C5H5AuClNO (P-1): calculated and measured properties

Volume: calculated: rVV10 12.61 Å³/atom; r2SCAN+D3(BJ) 12.53 Å³/atom; r2SCAN+rVV10 12.28 Å³/atom; HSE06+D3 13.03 Å³/atom | experiment: 12.81 Å³/atom (150 K, diffraction)